Calculated properties

[DFT (PBEsol)] Sc3Te2Se (P-3m1), -3% uniaxial strain along [0001] (remark: without LO-TO splitting): top optical phonon = 246 cm-1
[r2SCAN+SOC] AsGa6P2Sb3 (P3m1, no. 156), +3.6% uniaxial strain along [0001], other dimensions held: energy relative to the unstrained cell = 12.72 meV/atom, uniaxial stress, positive in tension = 4.416 GPa
[DFT (r2SCAN)] ZnSnP2 (P-4m2), at 2 GPa: lattice constant a = 3.970 Å, lattice constant c = 5.581 Å, density = 4.646 g/cm³, mean distance to the nearest neighbour = 2.391 Å, shortest distance from Sn to its first shell of neighbours = 2.504 Å, longest distance from Sn to its first shell of neighbours = 2.504 Å; vs expt.: ZnSnP2 (chalcopyrite, I-42d) at ambient pressure: density 4.527 g/cm³ (X-ray)
[DFT (PBEsol)] CFKO3Sr (P-6m2, no. 187): lowest optical phonon at the zone centre (negative if imaginary) = 60.15 cm⁻¹
[vdW-DF3-opt1] S2SeSn2Te (P3m1, no. 156): volume = 25.5 Å³/atom
[DFT (PBEsol)] B2 PtSc: volume = 17.3 Å³/atom; vs expt.: volume 17.48 Å³/atom (diffraction)
[r2SCAN+D3(BJ)] Au2MgSe4 (I41/a, no. 88) (remark: doubtful): mean electronic relative permittivity = 14.93, long-wavelength refractive index (mean over directions) = 3.863
[vdW-DF3-opt2] NbAl2 (P6/mmm): lowest optical phonon at the zone centre (negative if imaginary) = 111.0 cm⁻¹
[DFT (PBEsol)] As2CuNi (P-3m1, no. 164) (remark: without LO-TO splitting): top optical phonon = 275 cm-1
[DFT (PBEsol)] BaHNaO (P4/nmm, no. 129): energy of formation = -1.35 eV/atom
[r2SCANh] Al2Ga2PAs2Sb (P1): energy of mixing from Ga4PAs2Sb and Al4PAs2Sb in the I-4 structure = 3.382 meV/atom
[WC] GaOSc3 (Pmmm, no. 47) (remark: doubtful: it includes the strain energy of another functional's geometry): energy relative to the Pm-3m structure = 98.69 meV/atom
[SOGGA] LaO4Sr (Cm, no. 8), +1.5% biaxial strain in the (100) plane: calculated band gap = 0.00 eV
[hybrid DFT (HSE06)] BaInPtSn2 (Imm2, no. 44) (remark: without LO-TO splitting): top optical phonon = 175 cm-1
[HSE12] Cd2Pd2Sc (C2/m, no. 12): calculated band gap = 0.00 eV
[hybrid DFT (HSE06)] AsGe2PRu4Sr2 (Amm2, no. 38) (remark: doubtful): density of states within about 0.2 eV of the Fermi level = 0.323 states/eV per atom
[AM05] BaLiSb (P-6m2, no. 187): volume = 31.3 Å³/atom; vs expt.: BaLiSb (P63/mmc): volume 31.22 Å³/atom (293 K, diffraction)
[DFT (r2SCAN)] F6LuZr (Fm-3m, no. 225): volume = 19.1 Å³/atom
[hybrid DFT (HSE06)] GaInSTe3Zn (P1, no. 1): highest zone-centre vibration of the computed cell = 308.1 cm⁻¹, energy of mixing from ZnInGaTe4 and ZnInGaS4 in the I-4 structure = 24.29 meV/atom
[DFT (PBEsol)] K3Na4RbS4 (I4mm, no. 107), +3.6% shear strain between [100] and [001]: lowest optical phonon at the zone centre (negative if imaginary) = 68.69 cm⁻¹, mean electronic relative permittivity = 3.621, long-wavelength refractive index (mean over directions) = 1.903
[optPBE-vdW] AuBa4Zn (P4/mmm, no. 123): energy of formation = -0.39 eV/atom
[r2SCAN+D3(BJ)-ATM] Ti4Zn (I4/mmm, no. 139), -2.4% biaxial strain in the (100) plane: calculated band gap = 0.00 eV
[rev-vdW-DF2] NV2Zr (Cmmm, no. 65) (remark: doubtful: it includes the strain energy of another functional's geometry): energy of formation = -0.84 eV/atom
[vdW-DF3-opt2] Hg5SeTe4 (R3m): calculated band gap = 0.00 eV